According to SevenNet-l3i5 (machine-learned potential), monoclinic Cd2Mg2S3Se [No. 8] has a formation energy of -0.99 eV atom⁻¹.
At the r²SCAN+D3(BJ) level, monoclinic GeSi3C3Sn [No. 8] (under biaxial strain of +2.25% in the (001) plane) shows a density of states within about 0.2 eV of the Fermi energy of 0.032 states/eV per atom.
At the PBEsol level, orthorhombic Ca2TiSnO6 [No. 25] shows a directionally averaged hole effective mass (harmonic mean) of 1.587 m_0.
According to MACE-MPA-0 (machine-learned potential), rhombohedral PbTiO3 [No. 160] has a formation energy of -2.46 eV atom⁻¹. Experimentally, PbTiO3 (tetragonal, P4mm) has a formation enthalpy of -1145.2 kJ/mol, or -2.3738 eV/atom (298 K).
According to rSCAN, tetragonal KMgSb [No. 129] ((001) plane strained biaxially by -4.5%, remaining dimensions unchanged) (remark: doubtful) has a directionally averaged hole effective mass (harmonic mean) of 0.502 m_0.
At the PBEsol+D3(BJ) level, a 2D sheet of AlSe (uniaxial Δa/a_0 = +1.5%, with a the shortest lattice vector) shows an electron effective mass m* of 0.32 m_0.
According to PW91, monoclinic HfZrO4 [No. 4] (under biaxial strain of +1.2% in the (001) plane) has a theoretical bandgap energy of 3.92 eV.
According to PBE, orthorhombic Ta2O5 [No. 55] has a ΔE relative to Pmmn of 56.81 meV per atom.
According to PBE, trigonal AlSb2AsTe5 [No. 156] (remark: doubtful) has a density of states within about 0.2 eV of the Fermi energy of 0.178 states/eV per atom.
At the PET-MAD-S 1.6 (machine-learned potential) level, Ti2ZrMoC4 [C2/m] (-1.5% biaxial strain in the (001) plane) shows an average volume per atom of 10.7 Å³/atom.
At the PBEsol level, orthorhombic ZrVO4 [No. 26] (FM spin arrangement) shows a net magnetic moment μ of 0.17 Bohr magnetons per atom.
According to PBEsol+D3(BJ), cubic K2SeBr6 [No. 225] (uniaxial strain ε = -1% along [110]) (remark: doubtful) has a directionally averaged hole effective mass (harmonic mean) of 0.836 m_0.
At the PET-OMAD-S (machine-learned potential) level, monoclinic Bi5Sb3S12 [No. 6] shows a lowest zone-center optical phonon frequency (negative if imaginary) of 23.09 cm⁻¹.
According to r2SCAN, Ba3Sn2 [P43212] (-1.5% uniaxial strain along [001], other dimensions held) has a nearest-neighbor distance averaged over all atoms of 3.326 Å, a shortest bond length from Sn to its first coordination sphere of 2.965 Å and a d_max from Sn to its first coordination shell of 2.965 Å.
According to rSCAN, hexagonal Ta4NbN5 [No. 187] has a density of states within about 0.2 eV of the Fermi energy of 0.034 states/eV per atom.
According to PBEsol, monoclinic Al4PN3 [No. 8] (remark: doubtful: the gap is so narrow that the bands may be inverted) has an electron effective mass m* of 0.26 m_0.
At the LDA level, HfGe3O8 [I4/mmm] (on the lattice of HfZr3O8) (remark: doubtful) shows a density of states within about 0.4 eV of the Fermi energy of 0.139 states/eV per atom.
According to PBEsol, Ga3AlAs4 [Cm] (+0.5% biaxial strain in the (001) plane) has a theoretical direct gap E_g,dir of 0.612 eV. When Ga0.75Al0.25As (alloy, F-43m) is measured, the band gap is 1.81 eV (film, 300 K, direct, reflectivity).
According to r²SCAN+D3(BJ), orthorhombic AuHO [No. 39] (under biaxial strain of -1.6% in the (100) plane) has a directionally averaged hole effective mass (harmonic mean) of 0.414 m_0, an energy relative to the unstrained structure of 1.671 meV per atom and a direction-averaged in-plane stress σ_ip (positive for tension) of -1.142 GPa.
According to revTPSS, rock-salt HfN has an elastic constant C44 of 116.4 GPa, a ν_H of 0.258, a longitudinal wave velocity of the polycrystalline aggregate of 6.010 km s⁻¹, a polycrystalline transverse sound velocity of 3.430 km s⁻¹ and a Debye temperature from elastic wave velocities of 503.1 K. As measured, it has a C44 of 150 GPa (rock salt), a Poisson's ratio of 0.25 (cubic) and a Debye temperature of 291 K (NaCl type, 298 K, diffraction, X-ray Debye-Waller factors).
At the revPBE+D3 level, Ga5SbAs6 [Pmm2] shows a theoretical bandgap energy of 0.00 eV.
According to PBEsol, a 2D sheet of WSSe has a lattice constant a of 3.209 Å, a cell parameter along the b axis of 5.550 Å, a nearest-neighbor distance averaged over all atoms of 2.438 Å, a thickness between the outermost atoms of 3.386 Å, a shortest bond length from W to its first coordination sphere of 2.394 Å and a d_max from W to its first coordination shell of 2.527 Å.
According to PBEsol, MgZnSSe [R3m] (on the lattice of CdZnSSe) (remark: without LO-TO splitting) has a maximum zone-center phonon frequency (no LO-TO splitting) of 322 cm⁻¹.
According to PBE, GaAlO3 [Cm] (+4.5% uniaxial strain along [100], other dimensions held) (remark: doubtful) has a directionally averaged hole effective mass (harmonic mean) of 5.016 m_0.
At the PBE level, cubic perovskite AlBiO3 [No. 221] shows an electron effective mass m* of 0.20 m_0.
According to r2SCAN, cubic Tl2SnCl6 [No. 225] (remark: doubtful) has a directionally averaged hole effective mass (harmonic mean) of 1.584 m_0.
According to revTPSS, InSc4N5 [R-3m] has a theoretical bandgap energy of 0.44 eV.
At the PBE+D3(BJ) level, TaReS2Te2 [P3m1] (-0.75% biaxial strain in the (0001) plane) shows an average volume per atom of 20.6 Å³/atom.
At the LDA+SOC level, CsPbI3 [Pm-3m] (remark: doubtful: it includes the strain energy of another functional's geometry) shows a formation energy of -1.24 eV atom⁻¹. In the lab, CsPbI3 (Pnma) shows a formation enthalpy of -538.9 kJ/mol (solution calorimetry in DMSO).
At the PBE level, trigonal GaAlN2 [No. 156] (uniaxial strain ε = +0.75% along [0001]) shows a directionally averaged hole effective mass (harmonic mean) of 0.704 m_0, an energy relative to the unstrained structure of 0.623 meV per atom and an axial stress under uniaxial loading (tensile positive) of 2.495 GPa.
At the SevenNet-l3i5 (machine-learned potential) level, CuAu-ordered InGaSb2 [P-4m2] shows an elastic constant C44 of 17.43 GPa, a ν_H of 0.302, a Vickers hardness H_V from an empirical formula of 2.242 GPa, a longitudinal wave velocity of the polycrystalline aggregate of 3.121 km s⁻¹, a polycrystalline transverse sound velocity of 1.663 km s⁻¹ and a Debye temperature from elastic wave velocities of 172.3 K.
According to PBEsol, Sc2GaN3 [P-3m1] (-1.6% uniaxial strain along [11-20]) has an energy relative to the unstrained structure of 2.966 meV per atom and an axial stress under uniaxial loading (tensile positive) of -5.557 GPa.